Computed values

rhombohedral F6 Ir1 Zn1 (space group #148) was studied in DFT (r2SCAN) (remark: the magnetic order is undecided), where its largest atomic moment equals 0.52 μB, its magnetisation equals 0.12 T and its lead of parallel spins over the best other order equals 0.0 meV per magnetic atom.

Within hybrid DFT (HSE06), cubic perovskite LaGaO3 is found to have a calculated least direct gap of 5.00 eV, a density of 7.34 g/cm³ and an energy above competing phases of 65 meV/atom. In experiments on LaGaO3 (Pnma), the band gap is 4.4 eV. In experiments on LaGaO3 (perovskite, Pnma), the density is 7.208 g/cm³ (from unit-cell volume).

monoclinic Bi2 Cl1 La1 O4 (space group #14) was studied in DD-r2SCANH with spin-orbit coupling, where its excess of the least direct gap over the band gap by DD-r2SCANH equals 0.00 eV.

tetragonal Cu2 Li1 S4 Sb1 (space group #82) was studied in r2SCAN+rVV10, where its energy of formation equals -0.53 eV/atom.

Within hybrid DFT (HSE06), CuPt-ordered In0.5Ga0.5P is found to have a calculated least direct gap of 1.54 eV. Measurements on it find a band gap of 1.85 eV (CuPt-ordered, 298 K, ordered alloy, smallest gap observed).

monoclinic Ag1 Co1 F5 (space group #15) was studied in hybrid DFT (HSE06), where its calculated least direct gap equals 2.96 eV, its density equals 4.30 g/cm³ and its energy above competing phases equals -8 meV/atom.

ScCoGe3 (space group Cmmm) was studied in DFT (r2SCAN), where its net moment equals 0.00 μB/atom.

Within DFT (r2SCAN), monoclinic C1 Fe2 Pr2 Si2 (space group #12) is found to have a bulk modulus of 88 GPa.

YPS4 (space group P-1) was studied in r2SCAN+rVV10, where its net moment equals 0.00 μB/atom.

Within DFT (r2SCAN), an A15 V3Ir(110) slab is found to have a surface energy of 3.37 J/m2.

Within DFT (r2SCAN), monoclinic Li5 O5 Ta1 (space group #12) is found to have a net moment of 0.00 μB/atom.

Within DFT (r2SCAN), orthorhombic Cd1 Ga2 O4 (space group #74) is found to have a density of 6.60 g/cm³ and a cohesive energy of 4.33 eV/atom. Measurements on Cd1 Ga2 O4 (spinel, Fd-3m) find a density of 6.62 g/cm³ (X-ray density).

Ca2CdAs2 (space group Cm) was studied in r2SCAN+rVV10, where its density equals 4.61 g/cm³, its energy above competing phases equals -48 meV/atom and its cohesive energy equals 3.50 eV/atom.

Within DFT (r2SCAN), the (116) surface of YCo2B2 (space group I4/mmm) (no spin) is found to have a work function of 3.68 eV.

beta-Mg2P2O7 (space group C2/m) was studied in AFQMC on cohesion (with the RPA's size correction), where its cohesive energy by AFQMC equals 5.47 eV per atom and its share of the cohesive energy that comes from correlation equals 34 %.

Within hybrid DFT (HSE06), tetragonal Al1 Nb1 O6 Ti1 (space group #102) is found to have a calculated band gap of 3.49 eV.

Within DFT (r2SCAN), Zr2S3 (space group P21/m) is found to have a volume of 20.6 Å³/atom.

Within DFT (r2SCAN), MgIn2SnN4 (space group I-42m) is found to have a density of 6.02 g/cm³, an energy above competing phases of 19 meV/atom and a cohesive energy of 3.90 eV/atom.

Within r2SCAN+U+rVV10, monoclinic As2 Cu1 O6 (space group #12) is found to have a shear modulus of 51 GPa and a Young's modulus of 139 GPa.

Within DFT (r2SCAN), a cubic Ga2 Gd3 Ni6(110) slab (space group #229) is found to have a surface energy of 1.37 J/m2.

The (0001) surface of Mg2Mn3O8 (space group P63mc) was studied in r2SCAN+U (remark: may be polar), where its surface energy equals 1.09 J/m2.

Within DFT (PBEsol), tetragonal Al5 Co1 Mn1 (space group #123) is found to have a bulk modulus of 109 GPa.

monoclinic Ba1 F2 Mo1 O5 Te1 (space group #14) was studied in DFT (r2SCAN), where its shear modulus equals 21 GPa and its Young's modulus equals 54 GPa.

monoclinic Co2 P1 S3 (space group #4) was studied in DFT (r2SCAN), where its largest atomic moment equals 0.90 μB, its magnetisation equals 0.14 T, its size of the spin polarisation at Fermi level equals 100 % and its lead of parallel spins over the best other order equals 15.3 meV per magnetic atom.

Within r2SCAN+rVV10, orthorhombic Ba1 N8 Si6 (space group #44) is found to have a bulk modulus of 174 GPa.

NiGeO3 (space group R-3) was studied in hybrid DFT (HSE06), where its calculated band gap equals 4.71 eV.

monoclinic Ge1 Na2 S3 (space group #14) was studied in a photovoltaic cell's simulation (drift-diffusion, with HSE06's gap and AMSET on r2SCAN's bands), where its cell efficiency under the laser at 520 nm equals 0.00 %.

monoclinic As1 Ga1 Ni2 (space group #14) was studied in DFT (r2SCAN), where its volume equals 13.4 Å³/atom.

Within DFT (r2SCAN), orthorhombic Ba4 In1 O8 Sb1 (space group #65) is found to have a volume of 16.6 Å³/atom.

TaBO4 (space group I41/amd) was studied in DFT (r2SCAN), where its bulk modulus equals 299 GPa.

Within DFT (r2SCAN), orthorhombic Ca3 O7 Sn2 (space group #63) is found to have a density of 4.95 g/cm³, an energy above competing phases of 58 meV/atom and a cohesive energy of 5.30 eV/atom.

rhombohedral C4 Hf3 Nb1 (space group #166) was studied in the RPA on the bulk modulus (on r2SCAN's orbitals), where its bulk modulus by the RPA equals 268 GPa.